DFT results

Within hybrid DFT (HSE06), AuKBaF$_{6}$ in C2 is found to have a formation energy from the elements of -2.40 eV per atom.
TaLaBa$_{2}$O$_{6}$ in R-3 (-2.4% isotropic strain within the (10-10) plane) was studied in DFT (r2SCAN), where its strain energy E$_{s}$ equals 9.828 meV per atom and its average of the two in-plane principal stresses (tension taken as positive) equals -4.487 GPa.
Within DFT (PBEsol), Ni$_{4}$N in Pm-3m is found to have a lowest optical phonon frequency at Γ (imaginary shown as negative) of 129.6 cm^-1.
Within DFT (r2SCAN), Ta$_{2}$La$_{4}$Na$_{2}$S$_{11}$O in P1 is found to have a static relative permittivity of 26.5.
Mg$_{3}$BN$_{3}$ in P4/mmm was studied in DD-r2SCANH, where its calculated energy band gap equals 1.92 eV.
Within DFT (r2SCAN), In$_{2}$ScLaO$_{6}$ in R-3 (-1.6% strain applied along the [11-20] axis) is found to have a length of lattice vector a of 5.532 Å, a lattice parameter c of 17.23 Å, a mass density of 5.622 g cm⁻³, an average nearest-neighbor distance ⟨d$_{NN}$⟩ of 2.143 Å, a shortest In nearest-neighbour distance of 2.102 Å and a distance from In to its farthest first-shell neighbor of 2.307 Å.
Within r2SCAN+D3(BJ), ZnAg$_{2}$SiS$_{4}$ in Pc (-2% strain applied along the [001] axis) is found to have a volume per atom of 20.4 Å3/atom.
Within TM, CuIn$_{2}$O$_{4}$ in I4/mmm is found to have a volume per atom of 11.6 Å3/atom.
Within mBEEF, alpha-VSr$_{2}$O$_{4}$ in I4/mmm is found to have a magnetic moment of 0.14 μB per atom.
SiC in I2$_{1}$2$_{1}$2$_{1}$ (under 15 GPa pressure) was studied in DFT (r2SCAN) (remark: without LO-TO splitting), where its highest phonon wavenumber at q = 0 (without LO–TO splitting) equals 923 cm^-1. As measured, SiC (3-layer polytype, F-43m) at ambient pressure has a highest zone-centre phonon of 795 cm⁻¹ (Raman).
Within hybrid DFT (HSE06), ordered MgHfAs$_{1.5}$P$_{0.5}$ in Pm is found to have a volume per atom of 20.1 Å3/atom.
Within DFT (r2SCAN), LaYTl2S4 in P2/m (+0.8% biaxial strain in the (001) plane) is found to have a lowest optical phonon frequency at Γ (imaginary shown as negative) of 29.91 cm^-1, a one-third of the trace of the high-frequency dielectric tensor of 6.354 and a static refractive index n(0) averaged over directions of 2.521.
Within optB86b-vdW, Ba2Y2O5 in C2/m (remark: doubtful: it includes the strain energy of another functional's geometry) is found to have a formation energy from the elements of -3.35 eV per atom.
ordered MgPbSe$_{0.5}$Te$_{1.5}$ in P-4m2 was studied in hybrid DFT (HSE06), where its volume per atom equals 38.6 Å3/atom.
Within DFT (r2SCAN), Na3Eu2BiS6 in C2/m is found to have a volume per atom of 23.8 Å3/atom.
Within PET-OMAD-S (machine-learned potential), Al4N3P in Pm is found to have a lowest optical phonon frequency at Γ (imaginary shown as negative) of 159.5 cm^-1.
GaAu$_{3}$La$_{2}$ in Pmm2 was studied in PET-OMAD-S (machine-learned potential) (remark: doubtful: it relaxed to a cell whose proportions differ from the given one's by over 8%), where its formation energy from the elements equals -0.84 eV per atom.
Within SevenNet-0 (machine-learned potential), SrCO$_{3}$ in R3m (-1.5% strain applied along the [0001] axis) is found to have a volume per atom of 13.3 Å3/atom. Experiment gives unstrained SrCO3 (Pnma) a volume of 12.76 Å³/atom (diffraction).
InCu$_{2}$Mg$_{3}$ in P4/mmm was studied in TM, where its N(E) within ~0.2 eV of E$_{F}$ equals 0.305 states/eV per atom.
Within DFT (PBEsol), NbTi$_{2}$B$_{2}$ in P4/mbm (remark: without LO-TO splitting) is found to have a highest phonon wavenumber at q = 0 (without LO–TO splitting) of 695 cm^-1.
Within DFT (r2SCAN), Ga$_{2}$CS in P-4m2 (remark: doubtful: two programs disagree under PBEsol) is found to have a calculated energy band gap of 0.73 eV.
Within r2SCAN+D4, AlMg$_{2}$NaS$_{4}$ in I-42m is found to have a calculated energy band gap of 4.10 eV.
Within DFT (PBEsol), AlMo$_{3}$Zr$_{2}$ in R-3m (constrained to the Zr$_{2}$V$_{3}$Al lattice) is found to have a phonon-limited in-plane resistivity ρ$_{ab}$ at room temperature of 13.30 μΩ cm, a phonon-limited resistivity along the c axis at room temperature of 27.45 μΩ cm, an electron-phonon coupling constant λ of 0.393 and an electron mean free path λ (300 K) of 6.266 nm.
Zn$_{3}$CaSr$_{2}$ in P4/mmm was studied in DFT (PBEsol), where its K$_{0}$ equals 31 GPa.
Within SevenNet-l3i5+D3(BJ) (machine-learned potential), Cs2MgH4 in I4/mmm (+1.6% uniaxial strain along [100]) is found to have a strain energy E$_{s}$ of 0.605 meV per atom and a uniaxial stress σ (positive in tension) of 0.641 GPa.
Within DFT (LDA), TeSe$_{2}$ in C2 (remark: doubtful: it relaxed to a cell whose proportions differ from the given one's by over 8%) is found to have a lowest optical phonon frequency at Γ (imaginary shown as negative) of 83.07 cm^-1.
Within r2SCAN+rVV10, MoIr2Si2 in P-3m1 is found to have a formation energy from the elements of -0.35 eV per atom.
Within hybrid DFT (HSE06), NbLaSr$_{2}$O$_{6}$ in C2/m is found to have a calculated energy band gap of 4.66 eV.
Within DFT (r2SCAN), AuCo$_{3}$Ca$_{2}$ in R-3m (-1% isotropic strain within the (10-10) plane) is found to have a lowest optical phonon frequency at Γ (imaginary shown as negative) of 114.1 cm^-1.
Within MACE-MPA-0 (machine-learned potential), Cu$_{3}$CoTi$_{4}$ in P4mm (remark: without LO-TO splitting) is found to have a highest phonon wavenumber at q = 0 (without LO–TO splitting) of 286 cm^-1.
Within optPBE-vdW, Zr$_{2}$Cu in C2/m (under 5 GPa pressure) is found to have a N(E) within ~0.2 eV of E$_{F}$ of 0.985 states/eV per atom.
Within hybrid DFT (HSE06), CoCaS$_{2}$O$_{8}$ in C2/m (remark: without LO-TO splitting) is found to have a highest phonon wavenumber at q = 0 (without LO–TO splitting) of 1265 cm^-1.